crystal & space group & case & functional & remark & result & experiment \\
\hline
SnPdNi$_{2}$ & Fm$\bar{3}$m & on the lattice of Ni2AuSn & MACE-MPA-0 (machine-learned potential) & - & c$_{11}$ 116.2 GPa; c$_{12}$ 117.1 GPa; c$_{44}$ 69.62 GPa & - \\
ordered CdPbS$_{1.5}$Se$_{0.5}$ & P3m1 & - & PBE0 & - & calculated E$_{g}$ 2.51 eV & - \\
ReMo$_{3}$S$_{8}$ & Pmm2 & +3% uniaxial strain along [100] & PBE+D3(BJ) & - & longest center-to-vertex distance in the Mo coordination polyhedron 2.422 Å; strain averaged over the two transverse directions -0.661 % & - \\
tetragonal BaC2 & I4/mmm & - & r2SCAN meta-GGA & - & enthalpy of formation -0.14 eV/atom & formation enthalpy = -17.7 kcal/mol (298 K) \\
InAl$_{2}$Sc$_{3}$N$_{6}$ & P$\bar{1}$ & P-1 order with 36% unlike pairs & DFT (PBEsol) & - & configurational energy (Cm ordering taken as zero) -6.948 meV/atom & - \\
CdSnO$_{2}$ & Cm & - & PBE+D3(BJ) & - & m$_{h}$* (harmonic average over directions) 0.304 m₀ & - \\
MoS$_{2}$ & - & free-standing 2D crystal, +2.4% biaxial strain in its plane & MACE-MPA-0 (machine-learned potential) & without LO-TO splitting & highest phonon wavenumber at q = 0 (without LO–TO splitting) 425 cm⁻¹ & - \\
BiRbTe$_{2}$ & P6$_{3}$/mmc & - & DFT (PBE) & doubtful: it includes the strain energy of another functional's geometry & enthalpy of formation -0.60 eV/atom & - \\
antiperovskite ZnCNi$_{3}$ & - & +2% biaxial strain in the (001) plane & DFT-LDA & - & density of states within about 0.2 eV of the Fermi energy 0.804 states/eV per atom; elastic strain energy 11.44 meV/atom; mean in-plane stress σ$_{∥}$ (positive = tensile) 8.734 GPa & - \\
cubic perovskite VSrO$_{3}$ & - & - & DFT (PBEsol) & - & density of states within about 0.2 eV of the Fermi energy 0.315 states/eV per atom & - \\
ordered KCaAs$_{0.5}$P$_{0.5}$ & P4mm & - & PBE0@PBE & - & calculated minimum direct band gap 2.919 eV & - \\
Ag$_{2}$S & P6$_{3}$/mmc & - & DFT (PBEsol) & - & volumetric mass density 8.119 g/cm3; nearest-neighbor distance averaged over all atoms 2.696 Å; unit-cell edge length a 4.480 Å; lattice constant c 5.831 Å; mean distance between the Ag site and its first-shell neighbors 2.895 Å & Ag2S (acanthite, P21/c): density = 7.24 g/cm³ (calculated from X-ray cell) \\
VSe2 & P-3m1 & - & DFT-LDA & not the ground state & total magnetic moment per atom 0.00 μB/atom & - \\
B20 NiSi & P2$_{1}$3 & - & DFT (PBE) & - & average volume per atom 11.5 Å^3/atom & NiSi (Pnma): volume = 12.15 Å³/atom (diffraction) \\
Nb$_{3}$HfO$_{8}$ & C222 & on the lattice of HfTi3O8 & DFT (PBEsol) & - & calculated E$_{g}$ 0.00 eV & - \\
NbYBa$_{2}$O$_{6}$ & Fm$\bar{3}$m & - & r2SCAN meta-GGA & - & static dielectric constant 54.3 & static permittivity = 29 (ceramic, 300 K, at 4.9 GHz) \\